DFT results

[DFT-PBE] TlNa4Cl4Br (R-3m) (remark: doubtful: it includes the strain energy of another functional's geometry): heat of formation = -1.63 eV/atom
[rev-vdW-DF2] WTaTe4 (P-6m2): heat of formation = -0.16 eV/atom
[DFT-PBEsol] Co4PdNiS8 (F-43m): heat of formation = -0.55 eV/atom
[DFT-PBE] zincblende beryllium telluride (remark: doubtful: it includes the strain energy of another functional's geometry): heat of formation = -0.37 eV/atom
[PET-OMat-S (machine-learned potential)] ScMn2S3 (Immm): heat of formation = -1.01 eV/atom
[SevenNet-0 (machine-learned potential)] ThB12 (Fm-3m): heat of formation = -0.30 eV/atom
[DFT (LDA)] MoGeSi (Fdd2) (remark: doubtful: it includes the strain energy of another functional's geometry): heat of formation = -0.29 eV/atom
[DFT-PBE] K3P (P63/mmc): heat of formation = -0.22 eV/atom
[DFT-PBE] α-quartz silicon(IV) oxide (remark: doubtful: it includes the strain energy of another functional's geometry): heat of formation = -2.79 eV/atom; vs experiment: formation enthalpy = -910.94 kJ/mol (alpha quartz)
[PET-OMat-S (machine-learned potential)] Mn3Ge (P6_3/mmc): heat of formation = -0.10 eV/atom
[rSCAN] GeBiSbSe4 (R3m), sheet, 1 layer (remark: doubtful: it includes the strain energy of another functional's geometry): heat of formation = -0.26 eV/atom
[DFT (LDA)] Al6CoIr5 (Cmmm) (remark: doubtful: it includes the strain energy of another functional's geometry): heat of formation = -0.89 eV/atom
[PBEsol+D3(BJ)] BiNaSeS (I4_1md) (remark: doubtful: it includes the strain energy of another functional's geometry): heat of formation = -0.79 eV/atom
[r²SCAN+rVV10] Ni2CuI6 (C2/m), ultrathin sheet, number of layers: 1 (remark: not the ground state; doubtful: it includes the strain energy of another functional's geometry): heat of formation = -0.45 eV/atom
[WC] germanium disulphide (P3_221) (remark: doubtful: it includes the strain energy of another functional's geometry): heat of formation = -0.25 eV/atom; vs experiment: GeS2 (P21/c): formation enthalpy = -125 kJ/mol (at 298 K, by fluorine bomb calorimetry)
[DFT-PBE] Na2CrO4 (Cmcm) (remark: doubtful: it includes the strain energy of another functional's geometry): heat of formation = -1.93 eV/atom; vs experiment: formation enthalpy = -1342.2 kJ/mol (298 K)
[DFT-PBEsol] Al2In2P3As (Cm): heat of formation = -0.37 eV/atom
[r²SCAN+D3(BJ)] monoclinic indium(II) selenide: heat of formation = -0.65 eV/atom; vs experiment: InSe (phase not stated): formation enthalpy = -118 kJ/mol (298.15 K)
[PET-OMat-S (machine-learned potential)] As4P3I3 (Cm) (remark: doubtful: it includes the strain energy of another functional's geometry): heat of formation = 0.24 eV/atom
[DFT (LDA)] Sn3VS8 (P-3m1), ultrathin sheet, number of layers: 1 (remark: doubtful: it includes the strain energy of another functional's geometry): heat of formation = -0.49 eV/atom
[DFT-PBE] HfSeTe (P3m1) (remark: doubtful: it includes the strain energy of another functional's geometry): heat of formation = -1.17 eV/atom
[PBE+D3(BJ)] anhydrous lithium hydroxide (P4/nmm), ultrathin sheet, number of layers: 1: heat of formation = -1.55 eV/atom
[DFT-PBEsol] tripotassium hexafluorocobaltate (Fm-3m): heat of formation = -2.40 eV/atom
[DFT (LDA)] wurtzite GaSb (P63mc) (remark: doubtful: it includes the strain energy of another functional's geometry): heat of formation = -0.11 eV/atom; vs experiment: GaSb (ZnS type, F-43m): formation enthalpy = -41.7 kJ/mol (298 K)
[MACE-MPA-0+D3(BJ) (machine-learned potential)] MoWS2Se2 (Cm), ultrathin sheet, number of layers: 1: heat of formation = -0.70 eV/atom
[DFT-r2SCAN] CdPbCs2Br3Cl3 (Pmmm): heat of formation = -1.67 eV/atom
[optB88-vdW] Ge2SeTe (Pmc2_1), ultrathin sheet, number of layers: 1 (remark: doubtful: it includes the strain energy of another functional's geometry): heat of formation = -0.03 eV/atom
[DFT-PBE] Ga3Al2P2As3 (R3m): heat of formation = -0.45 eV/atom
[DFT-PBE] GaAl2Tl3Zn3O12 (Cm): heat of formation = -1.52 eV/atom
[PBE+D3(BJ)] AlBP2 (Pmc21) (remark: doubtful: it includes the strain energy of another functional's geometry): heat of formation = -0.31 eV/atom
[DFT-r2SCAN] BaSrTi2Te6 (P-6m2): heat of formation = -1.19 eV/atom
[DFT (LDA)] Zn4S3Te (Amm2): heat of formation = -0.75 eV/atom